DFT results

Q: What does LAK give for C substituting for N (site 4 of 8) in GeSi2N4 (Pm) (12.5% C)?
A: The M_tot per cell is 1 Bohr magnetons and the maximum site-projected spin moment is 0.401 Bohr magnetons.

Task: estimate the PBE+D3(BJ) result for a 2D form of tetragonal CuInTe2 (copper indium ditelluride) (P-4m2, No. 115) (5 layers).
Answer: cleavage energy 0.50 J/m²

Q: What does PBE give for the (100) facet of monoclinic CoNiSi2 (P2_1, No. 4) (8.8 Å film) (remark: doubtful: it includes the strain energy of another functional's geometry)?
A: The surface energy γ is 1.87 J/m².

Measurements on MgGeN2 (Pna21) find a = 5.494, b = 6.611, c = 5.166 Å (wurtzite-derived orthorhombic, powder, on the paper's own axes) and a density of 4.41 g/cm³ (X-ray density, X-ray powder diffraction).
Q: What does LDA give for wurtzite-derived magnesium germanium nitride?
A: The cell length a is 5.460 Å, the unit cell dimension b is 6.565 Å, the c is 5.135 Å, the crystallographic density D_x is 4.509 g/cc, the average nearest-neighbor distance ⟨d_NN⟩ is 1.899 Å and the average distance from Ge to its 4 nearest neighbors is 1.855 Å.

Task: estimate the PBEsol result for the (010) facet of orthorhombic AuCuSn2 (Imm2, No. 44) (15.8 Å film).
Answer: workfunction 4.53 eV

Q: What does PBE+D3(BJ) give for a sheet of TiZrNTe2 (R3m) (1 layer)?
A: The cleavage energy is 0.59 J/m².

Q: What does LDA give for a (100)-oriented slab of NaZnSb (sodium zinc antimonide) (about 9 Å thick, with Mg for the outermost Zn)?
A: The VBM depth below vacuum is 3.67 eV.

Task: estimate the rev-vdW-DF2 result for Sb substituting for Se (site 4 of 4) in HfZrSe4 (P-3m1) (4.17% Sb).
Answer: cell length a 3.749 Å, c 24.52 Å, mean dopant–neighbour distance over the 3 closest atoms 2.886 Å and volumetric strain based on volume per atom -0.535 %

Task: estimate the PBEsol result for monoclinic Ga5AlP5N (Cm, No. 8).
Answer: mixing energy relative to Ga5AlN6 and Ga5AlP6 in the Cm structure 80.19 meV per atom

Q: What does r2SCAN give for a neutral Mo interstitial in WMoSSe3 (P3m1) (24-atom cell) (remark: doubtful: the cells may differ in a second way, such as a distortion that only some of them made, so their differences needn't come from the stated change)?
A: The theoretical HOMO-LUMO gap is 0.000 eV.

Q: What does PBEsol give for a neutral Ni vacancy (next to 2 Fe, 2 Mn, 4 Ni and 4 Pd) in MnFe2Pd3Ni6 (Pm) (24-atom cell)?
A: The electronic density of states near the Fermi level (within about 0.4 eV) is 0.791 states/eV per atom, the spin polarization ratio near the Fermi energy is -39.80 %, the M_tot per cell is 28.04 Bohr magnetons and the maximum site-projected spin moment is 3.505 Bohr magnetons.

Task: estimate the r2SCAN result for monoclinic YLuTaNbO8 (P2, No. 3).
Answer: hole eff. mass (directional harmonic avg.) 1.792 mₑ and mixing energy relative to Lu2TaNbO8 and Y2TaNbO8 in the P2 structure 0.747 meV per atom

Task: estimate the PBE result for the Sr_Sc defect in trigonal YScInN3 (P3m1, No. 156) (1 in 4) (remark: doubtful).
Answer: M_tot per cell 0.274 Bohr magnetons and maximum site-projected spin moment 0.027 Bohr magnetons

Task: estimate the PBEsol result for the (10-10) facet of trigonal TiMoN2 (P-3m1, No. 164) (5.0 Å film).
Answer: electronic density of states near the Fermi level (within about 0.2 eV) 0.524 states/eV per atom

Q: What does r2SCAN give for the (001) facet of MnP-type iridium monosilicide (12.5 Å film)?
A: The electronic density of states near the Fermi level (within about 0.2 eV) is 0.425 states/eV per atom.

Task: estimate the PBEsol result for Sb substituting for Zn in Cu2ZnSnS4 (I-42m) (1 in 4).
Answer: cell length a 5.459 Å, c 10.82 Å, mean dopant–neighbour distance over the 4 closest atoms 2.649 Å and volumetric strain based on volume per atom 3.740 %

Task: estimate the LDA result for cubic Sc3TiN4 (Pm-3m, No. 221) (remark: doubtful).
Answer: electronic density of states near the Fermi level (within about 0.4 eV) 0.158 states/eV per atom and mixing energy relative to ScN and TiN in the Fm-3m structure 9.613 meV per atom

Q: What does PBE give for the Se_N defect (site 2 of 4) in triclinic ordered Si0.5Ge1.5N2O (P1, No. 1) (1 in 12)?
A: The cell length a is 5.183 Å, the unit cell dimension b is 5.648 Å, the c is 5.503 Å, the mean dopant–neighbour distance over the 3 closest atoms is 2.398 Å and the volumetric strain based on volume per atom is 4.003 %.

Task: estimate the PBEsol result for cubic Ga3BP4 (P-43m, No. 215).
Answer: hole eff. mass (directional harmonic avg.) 0.324 mₑ, Voigt–Reuss–Hill shear modulus 64.47 GPa, Hill-averaged Young's modulus 159.0 GPa, Γ-point frequency of the computational cell's topmost phonon branch 588.6 1/cm, mixing energy relative to GaP and BP in the F-43m structure 131.3 meV per atom and Poisson's ratio (Hill) 0.233

Task: estimate the LDA result for the (110) facet of tetragonal PtCu (P4mm, No. 99) (3.9 Å film).
Answer: average nearest-neighbor distance ⟨d_NN⟩ 2.476 Å, separation of the film's two opposite outermost atomic planes 2.331 Å and shortest interatomic distance d_min 2.402 Å

Q: What does rev-vdW-DF2 give for the Sb_Sn defect in trigonal ZrSnSSe3 (P3m1, No. 156) (1 in 4)?
A: The energy of substitution is 0.60 eV.

Task: estimate the SevenNet-0 (machine-learned potential) result for the V_Ca^{×} defect in trigonal CaMn2Te3 (P-3m1, No. 164) (24-atom cell, from the pure elements) (remark: not the ground state).
Answer: defect formation energy 2.38 eV

Task: estimate the PET-OMAD-S (machine-learned potential) result for the Br_S defect in galena (lead sulphide) (Fm-3m, No. 225) (1 in 16).
Answer: energy of substitution -0.10 eV

Q: What does PBE give for the (110) facet of orthorhombic Fe3CoB2 (Fmm2, No. 42) (5.4 Å film)?
A: The average nearest-neighbor distance ⟨d_NN⟩ is 2.056 Å, the separation of the film's two opposite outermost atomic planes is 4.711 Å and the shortest interatomic distance d_min is 1.971 Å.